{"formula": "MgZnS2", "sg": "P3m1", "case": "Cu substituting for Mg, 1 in 9", "xc": "PBEsol", "calculated maximum gap around the Fermi energy [eV]": 2.035, "calculated E_gap (HOMO-LUMO) [eV]": 0.000}
{"formula": "ordered Sc0.2Al0.8N", "sg": "I-4m2", "case": "Sr_Sc center, 1 in every 5 substituted", "xc": "DD-PBE0", "calculated maximum gap around the Fermi energy [eV]": 2.726, "calculated E_gap (HOMO-LUMO) [eV]": 0.774, "total spin magnetic moment of the cell [μB]": 1, "largest on-site spin moment [μB]": 0.145, "experiment": "Sc0.2Al0.8N (alloy, P63mc): band gap 5.0 eV (film, absorption edge from spectroscopic ellipsometry)"}